First-principles data

Q: What does CHGNet 0.3.0 (machine-learned potential) give for CdZnSSe (space group Pmm2) (+2.4% uniaxial strain along [010])?
A: The V/N is 24.8 Å³ per atom.

Q: What does BLYP give for RbCd2AsSe (space group I-4m2)?
A: The V/N is 37.6 Å³ per atom.

Task: estimate the r²SCAN result for In3AlSb4 (indium aluminum antimonide) (space group Cm, No. 8) (Cm atomic arrangement with 42% mixed pairs).
Answer: V/N 33.7 Å³ per atom

Q: What does PBEsol+D3 give for MgCdTe2 (magnesium cadmium telluride) (space group P3m1, No. 156)?
A: The V/N is 32.6 Å³ per atom.

Task: estimate the MACE-MPA-0 (machine-learned potential) result for V6OsGe (vanadium osmium germanide) (space group Pm-3, No. 200) (+3% axial strain in the [110] direction).
Answer: V/N 13.5 Å³ per atom

Q: What does PET-OMat-S (machine-learned potential) give for MnFe2Ni3 intermetallic (space group C2/m, No. 12)?
A: The V/N is 11.4 Å³ per atom.

Q: What does PBEsol give for C15 HfV2 (space group Fd-3m)?
A: The V/N is 15.8 Å³ per atom.
In the lab, it shows a volume of 16.87 Å³/atom (diffraction).

Task: estimate the PBEsol result for InGa5N6 (indium gallium nitride) (space group P31m, No. 157) (+1% biaxial strain parallel to (10-10)).
Answer: V/N 12.1 Å³ per atom

Task: estimate the PBEsol result for Ga2SeTe3Tl2 (space group Fmm2, No. 42) (+1.5% axial strain in the [100] direction).
Answer: V/N 28.6 Å³ per atom

Q: What does r²SCAN give for BaCaNb2O6 (barium calcium niobium oxide) (space group P4/mmm, No. 123) (+0.75% axial strain in the [100] direction)?
A: The V/N is 13.3 Å³ per atom.

Q: What does GFN1-xTB (tight binding) give for In2GaAlN4 (space group Aem2)?
A: The V/N is 14.7 Å³ per atom.

Q: What does LDA give for InTe (space group P63/mmc)?
A: The V/N is 34.5 Å³ per atom.
Experimentally, InTe (Fm-3m) has a volume of 29.22 Å³/atom (diffraction).

Q: What does PET-OMAD-S (machine-learned potential) give for BaSrHf2O6 (space group P4/mmm) (+1.5% biaxial strain in the (001) plane)?
A: The V/N is 14.4 Å³ per atom.

Q: What does rev-vdW-DF2 give for BST 50/50 (BaSrTi2O6) (space group P4/mmm, No. 123) (under 1.5 GPa)?
A: The V/N is 12.4 Å³ per atom.

Task: estimate the PBEsol result for AlFeCo2 intermetallic (space group P4/mmm, No. 123).
Answer: V/N 11.1 Å³ per atom

Task: estimate the PBE+D3(BJ) result for WMo2ReS8 (tungsten molybdenum rhenium sulfide) (space group P-6m2, No. 187).
Answer: V/N 17.2 Å³ per atom